Computed values

Formula; Space group; Case; Functional; Remark; Result; experiment
Co5PdNi4; P3m1; -1.5% biaxial strain in the (0001) plane; PBEsol; -; volume per atom 10.7 Å³/atom; -
Ru4GeSi3; R3; -; PBEsol; -; volume per atom 13.2 Å³/atom; -
rutile SnO2; P42/mnm; +1.5% biaxial strain in the (001) plane; rigid-ion Morse (force field); -; "strain energy per atom 6.686 meV atom⁻¹; half-trace of the in-plane stress tensor (compression negative) 5.821 GPa"; -
magnesium cadmium zinc sulfide (MgCd2ZnS4); Pmmm; -; r²SCAN; -; volume per atom 18.8 Å³/atom; -
lanthanum aluminum antimonide (La6AlSb); P4/mmm; -; PET-OMat-S (machine-learned potential); -; volume per atom 31.2 Å³/atom; -
ZrTeO5; Amm2; -; PBEsol; doubtful: the gap is so narrow that the bands may be inverted; hole effective mass (harmonic mean over directions) 2.866 m_e; -
MnCoGeO4; C2/m; -; r²SCAN; -; highest spin magnetic moment among all atomic sites 4.480 Bohr magnetons; -
InGa5P3As3; P3m1; -; r²SCAN; -; hole effective mass (harmonic mean over directions) 0.180 m_e; -
AgAl intermetallic; P3m1; -; PBE; -; volume per atom 17.0 Å³/atom; AgAl (R-3m): volume = 17.18 Å³/atom (diffraction)
Zr2FePd3 intermetallic; R-3m; -; EAM (force field); without LO-TO splitting; highest optical phonon frequency at Γ 306 cm-1; -
yttrium indium gallium oxide (Y2InGaO6); R3; pressurized to 16 GPa; LDA; doubtful; hole effective mass (harmonic mean over directions) 2.184 m_e; -
barium strontium zirconium sulfide (BaSrZr2S6); P-6m2; pressurized to 8 GPa; PBE; -; volume per atom 22.1 Å³/atom; -
GeSb2Se4; -; sheet; revPBE; doubtful: the gap is so narrow that the bands may be crossed or inverted; computed band-gap energy 0.03 eV; -
As2SeTe2; R-3m; -; PET-OMAD-S+D3(BJ) (machine-learned potential); -; formation energy -0.07 eV atom⁻¹; -
In6As5N; P31m; -; MACE-MPA-0 (machine-learned potential); -; formation energy -0.17 eV atom⁻¹; -
zinc-blende gallium phosphide; F-43m; -; MACE-MPA-0 (machine-learned potential); -; B0 80 GPa; bulk modulus = 88 GPa (293 K)
Mn6IrPd intermetallic; P-6m2; -; r²SCAN; doubtful; computed band-gap energy 0.00 eV; -
Hf2Ni2GeSi3; Pm; -; WC; -; density of electronic states g(E) within roughly 0.2 eV on either side of the Fermi level 0.546 states/eV per atom; -
magnesium zinc oxide (MgZnO2); P4/mmm; uniaxial [110] strain of +3%; PBEsol; -; computed minimum vertical band gap 2.655 eV; MgZnO2 (alloy, P63mc): band gap = 4.5 eV (film)
BiSb3S2Te4; Cm; -; PBE+D3(BJ); -; "shortest Bi nearest-neighbour distance 3.022 Å; d_max from Bi to its first coordination shell 3.213 Å"; -
titanium vanadium oxide (TiVO4); I-4m2; uniaxial [001] strain of +1.2%; HSE06; -; computed band-gap energy 0.00 eV; -
strontium titanium niobium oxide (Sr2TiNbO6); I4/m; uniaxial [100] strain of -2%; MACE-MPA-0 (machine-learned potential); -; volume per atom 12.8 Å³/atom; -
anatase TiO2; I41/amd; -; PET-OMAD-S (machine-learned potential); without LO-TO splitting; highest optical phonon frequency at Γ 612 cm-1; highest zone-centre phonon = 639 cm⁻¹ (anatase, powder, Raman)
CaCo2Ge2; I4/mmm; -; PBE; -; density of electronic states g(E) within roughly 0.2 eV on either side of the Fermi level 0.472 states/eV per atom; -
tantalum molybdenum nitride (TaMoN); I-4m2; -; PET-OMAD-S (machine-learned potential); -; volume per atom 12.3 Å³/atom; TaMoN (P4/nmm): volume = 12.34 Å³/atom (diffraction)
alpha-LiAlO2; R-3m; +1% biaxial strain in the (0001) plane, other dimensions held; WC; without LO-TO splitting; highest optical phonon frequency at Γ 712 cm-1; -
WMo3S8; Imm2; -3% uniaxial strain along [001]; r²SCAN+D3(BJ); -; "a-axis length 3.195 Å; lattice constant b 24.77 Å; c 5.327 Å; volumetric mass density 5.737 g/cm3; mean nearest-neighbour (NN) spacing 2.377 Å; shortest Mo nearest-neighbour distance 2.376 Å"; -
FeSi-type cobalt monosilicide; -; biaxially strained by -3% in the (001) plane; PET-OMat-S+D3(BJ) (machine-learned potential); without LO-TO splitting; highest optical phonon frequency at Γ 494 cm-1; unstrained CoSi (P213): highest zone-centre phonon = 420 cm⁻¹ (single crystal, infrared reflectivity)
Zr3Ga2 intermetallic; P4/mbm; +1.5% [100]/[001] shear strain; PET-OMat-S (machine-learned potential); -; "strain energy per atom 1.213 meV atom⁻¹; shear stress τ 1.294 GPa"; -
HfTa4C5 (tetratantalum hafnium pentacarbide); C2/m; -; PBEsol; -; density of electronic states g(E) within roughly 0.2 eV on either side of the Fermi level 0.275 states/eV per atom; -
Hf2SSe2Te; P3m1; +2.25% [11-20]/[0001] shear strain; r²SCAN+D3(BJ); -; "strain energy per atom 0.417 meV atom⁻¹; shear stress τ 0.238 GPa"; -
Ba2FeNbO6 (barium iron niobate); P4/mmm; biaxially strained by -1.5% in the (001) plane; PBE; not the ground state; net magnetization 0.43 μB/atom; -